{"compound": "Mg3Ga2N4", "space_group": "P-3m1", "method": "r2SCAN", "static relative permittivity": 21}
{"compound": "cubic antiperovskite Ni₃InC", "system": "wavelength: 633, thickness: 10", "method": "PBEsol", "⟨σ_abs⟩/V over the 400–700 nm band for a small sphere in H₂O [μm² per μm³]": 15.9, "⟨σ_abs⟩/V over the 700–1350 nm band for a small sphere in H₂O [μm² per μm³]": 8.5, "average interband ε_2 from 800 to 2500 nm": 24.8}
{"compound": "I1 O5 Pa1", "space_group": "Pna2₁", "method": "r2SCAN", "mass density [g cm⁻³]": 6.18, "energy above the lowest-energy combination of other phases [meV/atom]": 10, "cohesive energy per atom [eV per atom]": 5.15}
{"compound": "Ca1 Sb2", "space_group": "P2₁/m", "method": "r²SCAN+rVV10", "mass density [g cm⁻³]": 5.51, "energy above the lowest-energy combination of other phases [meV/atom]": -2, "cohesive energy per atom [eV per atom]": 3.33, "N(E_F) [per eV per atom]": 0.24}
{"compound": "O8 Pb3 V2", "space_group": "C2/c", "method": "r²SCAN+rVV10", "cell volume per atom [Å3/atom]": 15, "experiment": "O8 Pb3 V2 (R-3m): volume = 16.27 Å³/atom (diffraction)"}
{"compound": "Ba3 Cd4 Mn2 Sb6", "space_group": "I4/mmm", "method": "r²SCAN+rVV10", "mass density [g cm⁻³]": 6.38, "energy above the lowest-energy combination of other phases [meV/atom]": 34, "cohesive energy per atom [eV per atom]": 3.05}
{"compound": "F2 Nb1 S2", "space_group": "P1̄", "method": "r²SCAN+D4", "cell volume per atom [Å3/atom]": 17}
{"compound": "Ca1 Nb2 O6 Sr1", "space_group": "Pmc2₁", "method": "r2SCAN", "calculated energy band gap [eV]": 0.0}
{"compound": "Cd2PtTe2Br4", "space_group": "P-3m1", "method": "vdW-DF3-opt2", "mass density [g cm⁻³]": 6.49, "energy above the lowest-energy combination of other phases [meV/atom]": 22}
{"compound": "Pb1 S2 Ta1", "space_group": "P6₃/mmc", "method": "r2SCAN", "intraband plasma energy at the r2SCAN level [eV]": 4.60, "r2SCAN resistivity of a square wire of width 8 nm at room temperature [μΩ-cm]": 26.0, "r2SCAN electron-phonon resistivity at 77 K in the Ziman approximation [μΩ-cm]": 3.96, "phonon-limited (1/ρ)(dρ/dT) at room temperature from r2SCAN [% per K]": 0.36, "Drude relaxation time at room temperature (r2SCAN) [fs]": 11.2, "resistivity anisotropy ρ_max/ρ_min": 3.08}
{"compound": "Na2AgCd5", "space_group": "I4/mmm", "method": "PBEsol", "clean-limit coherence length [nm]": 2370, "product λ⟨ω²⟩ of EPC constant and mean square phonon frequency [meV²]": 38, "λ_L (clean limit) [nm]": 32, "logarithmic average phonon frequency ω_log [meV]": 7.2}
{"compound": "La2GeI2", "space_group": "R-3m", "method": "r²SCAN with spin-orbit coupling", "E_inv (r2SCAN, negative for inverted bands) [eV]": 0.55}
{"compound": "Ac1 Ag1 Ba1 O3", "space_group": "Imm2", "method": "r2SCAN", "cell volume per atom [Å3/atom]": 18}
{"compound": "As3 Be4 K1", "space_group": "P4/mmm", "method": "r2SCAN", "cell volume per atom [Å3/atom]": 17}
{"compound": "3R-CuGaO₂", "system": "gap: HSE06, wavelength: 290, thickness: 500", "method": "r²SCAN+rVV10", "calculated Kane energy E_P of the lowest direct interband transition [eV]": 0.00}
{"compound": "Ba1 Bi1 H1 Rb2", "space_group": "P4/mmm", "method": "HSE06", "calculated direct band gap [eV]": 1.10}